| formula | symmetry | system | functional | calculated band gap [eV] | measured |
|---|---|---|---|---|---|
| tetragonal GaAs(100) slab | #136 | 13.8 Å film | HSEsol | 1.59 | bulk GaAs (zincblende, F-43m): band gap 1.42 eV (297 K, earlier measurement quoted from literature) |